Calculated properties

r2SCAN gives BaCd2AuZn (I4mm) a volume of 25 Å³ per atom.

PBEsol gives rhombohedral B₆Ti₂Zr (R3̄m, No. 166) a calculated band gap of 0.0 eV.

optB88-vdW predicts that tetragonal GeNbTi (I4/mmm, No. 139) has a density of states within about 0.2 eV of the Fermi level of 0.600 states/eV per atom and an energy relative to the P-62m structure of 34.31 meV/atom.

As measured, NTi2 (P42/mnm) has a formation enthalpy of -397.4 kJ/mol (handbook value quoted as experimental). OFR2 predicts that rhombohedral NTi₂ (R3̄m, No. 166) has a formation energy of -1.4 eV per atom.

PET-OMat-S (machine-learned potential) predicts that tetragonal Cd₂OTe (I4̄2d, No. 122) (+3% biaxial strain parallel to (001)) (remark: without LO-TO splitting) has a highest zone-center phonon of 360 cm⁻¹.

TM predicts that FeCo5Al3Si3 (Imm2) (remark: doubtful: it includes the strain energy of another functional's geometry) has an energy of mixing from Co2AlSi and Fe2AlSi in the Fm-3m structure of -1.694 meV/atom.

PET-OMAD-S (machine-learned potential) predicts that orthorhombic CuPtY₂ (Amm2, No. 38) (remark: without LO-TO splitting) has a highest zone-center phonon of 181 cm⁻¹.

HSE06 gives trigonal N₂SiZn (P3m1, No. 156) (uniaxial strain ∥ [112̄0]: +0.75%) a calculated smallest direct gap of 2.027 eV.

r2SCAN+SOC predicts that orthorhombic AgHg₂InS₂Se₂ (Fmm2, No. 42) has a volume of 27 Å³ per atom.

PBEsol gives rhombohedral Mo₃Nb₂ (R3̄m, No. 166) a volume of 16 Å³ per atom.

PBEsol predicts that CuCNTe (P63mc) (remark: doubtful) has a lowest optical phonon at the zone centre (negative if imaginary) of 18.18 cm⁻¹, a mean lattice thermal conductivity at 300 K of 4.899 W/(m K), a lattice thermal conductivity across the c axis at 300 K of 4.115 W/(m K), a lattice thermal conductivity along the c axis at 300 K of 6.468 W/(m K) and a mean lattice thermal conductivity at 300 K with a single isotope of each element of 4.943 W/(m K).

rev-vdW-DF2 predicts that rhombohedral P₂SeTe₂ (R3̄m, No. 166) has a lowest optical phonon at the zone centre (negative if imaginary) of 60.86 cm⁻¹.

HSE06+D3 gives trigonal Al₂Mg₂S₃Te₂ (P3̄m1, No. 164) (-0.8% biaxial strain parallel to (0001)) a volume of 24 Å³ per atom.

PBEsol predicts that hexagonal NSSc₂ (P6₃/mmc, No. 194) has a lowest optical phonon at the zone centre (negative if imaginary) of 136.0 cm⁻¹, a resistivity from phonons at 300 K (in the basal plane) of 14.86 μΩ cm, a resistivity from phonons at 300 K (along c) of 153.4 μΩ cm, an electron-phonon coupling constant λ of 0.298 and an electrons' mean free path at 300 K of 7.261 nm.

PBEsol predicts that tetragonal GaNi₂Pt (I4̄m2, No. 119) has a lowest optical phonon at the zone centre (negative if imaginary) of 132.7 cm⁻¹.

PBEsol predicts that trigonal Al₃As₃InP (P3m1, No. 156) has a volume of 23 Å³ per atom.

PET-OMAD-S (machine-learned potential) predicts that rhombohedral CdCl₆KRbSn (R3, No. 146) has a formation energy of -1.5 eV per atom.

PBEsol predicts that trigonal CsF₆RbTe (P3, No. 143) has a static dielectric constant of 9.

PBEsol predicts that tetragonal ordered Sc₀.₂Ga₀.₈N (I4/m, No. 87) has a bulk modulus of 220 GPa.

r2SCAN+D4 gives Ca3BAsO3 (P63/mmc) (remark: without LO-TO splitting) a highest zone-center phonon of 1304 cm⁻¹.

PBEsol predicts that hexagonal BiSbSc₂ (P6₃/mmc, No. 194) (pressurized to 4 GPa) has a volume of 24 Å³ per atom.

PET-OMat-S (machine-learned potential) gives cubic NiPtV₆ (Pm3̄, No. 200) a shear modulus (Hill average) of 88.93 GPa, a Young's modulus (Hill average) of 232.3 GPa, an elastic constant C11 of 374.5 GPa, an elastic constant C12 of 111.8 GPa, an elastic constant C44 of 68.19 GPa and a Poisson's ratio (Hill average) of 0.306.

AM05 predicts that cubic NiPd₃Si₈ (Pm3̄m, No. 221) (remark: doubtful) has a density of states within about 0.4 eV of the Fermi level of 0.317 states/eV per atom.

MACE-MPA-0 (machine-learned potential) predicts that orthorhombic ordered Ge₀.₂₅Si₀.₇₅ (Cmme, No. 67) has a volume of 22 Å³ per atom.

r2SCAN+rVV10 predicts that tetragonal CdHg₄Se₂Te₃ (I4̄m2, No. 119) has a volume of 32 Å³ per atom.

r2SCAN predicts that tetragonal Au₄CdNi (P4/mmm, No. 123) has a formation energy of 0.0 eV per atom.

PET-OMat-S (machine-learned potential) predicts that AuSn2In (I-4m2) (remark: without LO-TO splitting) has a highest zone-center phonon of 117 cm⁻¹.

PET-MAD-S 1.6 (machine-learned potential) gives Zn2AsBr (I-42d) (remark: without LO-TO splitting) a highest zone-center phonon of 299 cm⁻¹.

HSE06 gives chalcostibite CuS₂Sb (uniaxial strain ∥ [010]: -0.8%) a lowest optical phonon at the zone centre (negative if imaginary) of 34.23 cm⁻¹.

GW (G₀W₀@r2SCAN) predicts that monoclinic CdLiNaO₂ (C2/m, No. 12) (+0.75% biaxial strain parallel to (001)) has a calculated band gap of 2.6 eV.

PBEsol gives χ-Co₃W (+3% (101̄0) biaxial strain, out-of-plane dimension fixed) a magnetic moment of 0.2 μB per atom.

rVV10 gives trigonal Mo₂S₈TaW (P3m1, No. 156) (+1.5% biaxial strain parallel to (0001)) a lowest optical phonon at the zone centre (negative if imaginary) of 16.20 cm⁻¹.